{"formula": "Ti3Rh4Sn", "sg": "No. 51", "xc": "r2SCAN meta-GGA", "volume [Å³/atom]": 15.2}
{"formula": "Ag2Zn", "sg": "No. 139", "xc": "r2SCAN meta-GGA", "volume [Å³/atom]": 16.1}
{"formula": "RhPd6Pt", "sg": "P4/mmm", "xc": "r2SCAN meta-GGA", "volume [Å³/atom]": 14.9}
{"formula": "Zr3Pt4Zn2", "sg": "No. 12", "xc": "r2SCAN meta-GGA", "volume [Å³/atom]": 17.6}
{"formula": "KEuF4", "sg": "No. 62", "xc": "r2SCAN meta-GGA", "volume [Å³/atom]": 14.5}
{"formula": "V13Al3", "sg": "No. 38", "xc": "r2SCAN meta-GGA", "volume [Å³/atom]": 13.8}
{"formula": "Rb4NpO5", "sg": "I4", "xc": "r2SCAN meta-GGA", "volume [Å³/atom]": 20.7}
{"formula": "Zr9Zn4O3", "sg": "P63/mmc", "xc": "r2SCAN meta-GGA", "volume [Å³/atom]": 16.5}
{"formula": "CaZn2Ga6", "sg": "P4/mmm", "xc": "r2SCAN meta-GGA", "volume [Å³/atom]": 18.4}
{"formula": "V12NiSi3", "sg": "Pmmm", "xc": "r2SCAN meta-GGA", "volume [Å³/atom]": 12.7}
{"formula": "Sr2AgAu3Ge4", "sg": "No. 115", "xc": "r2SCAN meta-GGA", "volume [Å³/atom]": 21.5}
{"formula": "Y4PdIn3", "sg": "No. 123", "xc": "r2SCAN meta-GGA", "volume [Å³/atom]": 25.2}
{"formula": "MnCo2Pt8", "sg": "No. 12", "xc": "r2SCAN meta-GGA", "volume [Å³/atom]": 14.6}
{"formula": "K2GeOS2", "sg": "No. 12", "xc": "r2SCAN+rVV10", "volume [Å³/atom]": 24.7}
{"formula": "LaCuAu2", "sg": "C2/c", "xc": "r2SCAN meta-GGA", "volume [Å³/atom]": 20.8}
{"formula": "Dy11In6Si4", "sg": "No. 139", "xc": "r2SCAN meta-GGA", "volume [Å³/atom]": 25.2}
{"formula": "Zr2PdZn16", "sg": "No. 160", "xc": "r2SCAN meta-GGA", "volume [Å³/atom]": 14.7}
{"formula": "Ba3PrRhO6", "sg": "No. 167", "xc": "r2SCAN meta-GGA", "volume [Å³/atom]": 16.7}
{"formula": "K4SiSe4", "sg": "P42/nmc", "xc": "r2SCAN+rVV10", "volume [Å³/atom]": 31.3}
{"formula": "Cs3TiF6", "sg": "Immm", "xc": "r2SCAN+U", "volume [Å³/atom]": 21.8}
{"formula": "NH4AlBP2O8(OH)", "sg": "P21/c", "lab value": "volume = 9.30 Å³/atom (295 K, diffraction)", "xc": "r2SCAN meta-GGA", "volume [Å³/atom]": 9.3}
{"formula": "Hf2MoB2", "sg": "Immm", "xc": "r2SCAN meta-GGA", "volume [Å³/atom]": 13.4}
{"formula": "CsK(ClO4)2", "sg": "No. 166", "xc": "r2SCAN meta-GGA", "volume [Å³/atom]": 17.2}
{"formula": "Zr4InBiN2", "sg": "No. 187", "xc": "r2SCAN meta-GGA", "volume [Å³/atom]": 17.8}